CrGe2S3 [#71], +1.2% uniaxial strain along [001] | DFT (LDA) | density of states within about 0.2 eV of the Fermi energy 0.261 states/eV per atom | degree of spin polarisation around EF 99.55 % | maximum local spin moment 3.918 Bohr magnetons
ordered Hf0.25Zr0.5Ti0.25Si [#6], -2% uniaxial strain along [001] | DFT-PBE | distance from Hf to its farthest first-shell neighbor 2.878 Å | average Poisson strain 0.471 %
lithium zinc thiophosphate (LiZnPS4) [#82], at 0.5 GPa | DFT (r2SCAN) | cell volume per atom 21.0 Å3/atom; vs experimental value: LiZnPS4 (I-4) at ambient pressure: volume 20.96 Å³/atom (diffraction)
Au-Pd compound AuPd [#194] | MACE-MPA-0 (machine-learned potential) | cell volume per atom 20.3 Å3/atom